compound, space group, system, theory, remark, result, experiment
WMoSe4, P-1, -, PBE+D3(BJ), -, theoretical maximum gap around the Fermi energy 0.794 eV; theoretical electronic gap between occupied and empty levels 0.794 eV, "Mo0.5W0.5Se2 (monolayer, P63/mmc): optical gap 1.57 eV (monolayer, 300 K, photoluminescence)"
Ga2S2Te, "I41md, no. 109", "As(Te) defect, doped with 25% arsenic", PBE, -, theoretical maximum gap around the Fermi energy 1.165 eV; theoretical electronic gap between occupied and empty levels 0.511 eV, -
BiSb3Te6, -, "V(Te)⁰ defect (site 1 of 6) in a sheet, calculated in a cell of 20 atoms", HSE06@PBE, -, theoretical maximum gap around the Fermi energy 0.674 eV; theoretical electronic gap between occupied and empty levels 0.674 eV, -
HfZrO4, P-4m2, "Y substituting for Hf, 12.5% Y", r2SCAN+D3(BJ), "doubtful: the cells may be in different spin or electronic states, so their differences needn't come from the stated change", theoretical maximum gap around the Fermi energy 4.809 eV, -
Cu4InGa3O8, "P2/m, no. 10", "V(Cu)⁰ defect (site 1 of 2), calculated in a cell of 32 atoms", PBEsol, -, theoretical maximum gap around the Fermi energy 0.953 eV; theoretical electronic gap between occupied and empty levels 0.000 eV, -
Li3FeF6, "P-31m, no. 162", "O(F) defect, doped with 16.7% oxygen", HSE06, doubtful, theoretical maximum gap around the Fermi energy 3.382 eV, -
SnSSe, "P3m1, no. 156", -, LDA, -, theoretical maximum gap around the Fermi energy 0.403 eV; theoretical electronic gap between occupied and empty levels 0.403 eV, "SnSSe (alloy, P-3m1): band gap 1.59 eV (nanostructure, diffuse reflectance)"
AgAuO, "Cmme, no. 67", "V(O)⁰ defect, calculated in a cell of 24 atoms", HSE06@PBE, -, theoretical maximum gap around the Fermi energy 1.853 eV; theoretical electronic gap between occupied and empty levels 1.853 eV, -
NaH, "I4/mmm, no. 139", "H(i)⁰ defect, biaxial ε∥ = +0.5% on (001), 32 atoms/cell", HSE06@PBE, -, theoretical maximum gap around the Fermi energy 2.414 eV; theoretical electronic gap between occupied and empty levels 1.309 eV; total magnetic moment per cell 1 μ_B; maximum local spin moment 0.065 μ_B, -
rock-salt BaTe, "Fm-3m, no. 225", -, r2SCAN+D4, -, theoretical maximum gap around the Fermi energy 2.003 eV; theoretical electronic gap between occupied and empty levels 2.003 eV, -
Ba2ZrSnO6, "P4/mmm, no. 123", "V(O)⁰ defect (next to 2 Sn), calculated in a cell of 30 atoms", r2SCAN, -, theoretical maximum gap around the Fermi energy 1.943 eV; theoretical electronic gap between occupied and empty levels 1.943 eV, "undoped BaZr0.5Sn0.5O3 (alloy, Pm-3m): band gap 4.2 eV (UV-vis diffuse reflectance at room temperature)"
Li3PO4, "P-43n, no. 218", "Pb(Li) defect, on 1 of 12 sublattice sites", RPBE, -, theoretical maximum gap around the Fermi energy 3.183 eV; theoretical electronic gap between occupied and empty levels 1.210 eV, "undoped Li3PO4 (γ, Pnma): band gap 8.0 eV (single crystal)"
InGaN2, R3m, "Pb substituting for Ga, 1 in 7", PBE0, "doubtful: the moment doesn't fit the electron count, so bands are partly filled on this k-mesh", theoretical maximum gap around the Fermi energy 0.299 eV; theoretical electronic gap between occupied and empty levels 0.000 eV; total magnetic moment per cell 0.750 μ_B; maximum local spin moment 0.146 μ_B, "In0.5Ga0.5N (alloy, wurtzite, P63mc): band gap 1.75 eV (film, 295 K, optical absorption)"
AlGaS2Te, "Imm2, no. 44", -, HSE06@PBE, -, theoretical maximum gap around the Fermi energy 2.852 eV; theoretical electronic gap between occupied and empty levels 2.852 eV, -
Bi2InSbTe3Se3, -, sheet, HSE06@PBE, -, theoretical maximum gap around the Fermi energy 1.151 eV; theoretical electronic gap between occupied and empty levels 1.151 eV, -
WSeTe, -, sheet, PBE0@PBE, -, theoretical maximum gap around the Fermi energy 2.659 eV; theoretical electronic gap between occupied and empty levels 2.659 eV, -
In3GaSe2S2, P3m1, "Br substituting for S (site 2 of 2), 1 in 8", revPBE+D3, "doubtful: the moment doesn't fit the electron count, so bands are partly filled on this k-mesh", theoretical maximum gap around the Fermi energy 0.525 eV; theoretical electronic gap between occupied and empty levels 0.000 eV, -
InGa2Al3N6, "Cm, no. 8", -, HSE06@PBE, -, theoretical maximum gap around the Fermi energy 3.228 eV; theoretical electronic gap between occupied and empty levels 3.228 eV, -
Cd2Zn3S4Se, "Cm, no. 8", -, PBE, -, theoretical maximum gap around the Fermi energy 0.701 eV; theoretical electronic gap between occupied and empty levels 0.701 eV, -
In2GaAlO6, "Cm, no. 8", "V(O)⁰ defect (site 1 of 6), calculated in a cell of 30 atoms", HSE06@PBE, -, theoretical maximum gap around the Fermi energy 2.420 eV; theoretical electronic gap between occupied and empty levels 2.420 eV, -
Cs2RbI3, I4/mmm, -, PBEsol, -, theoretical maximum gap around the Fermi energy 3.824 eV; theoretical electronic gap between occupied and empty levels 3.824 eV, -
Sc3InN4, "I4/mmm, no. 139", "Pb(In) defect, on 1 of 4 sublattice sites", PBEsol, -, theoretical maximum gap around the Fermi energy 0.263 eV; theoretical electronic gap between occupied and empty levels 0.000 eV, -
Sr2CN2Cl2, C2/m, -, PBEsol, -, theoretical maximum gap around the Fermi energy 4.248 eV; theoretical electronic gap between occupied and empty levels 4.248 eV, -
HfSnS4, P-3m1, "neutral S-on-Sn antisite, 24-atom cell", PBE0, -, theoretical maximum gap around the Fermi energy 2.492 eV; theoretical electronic gap between occupied and empty levels 2.492 eV, -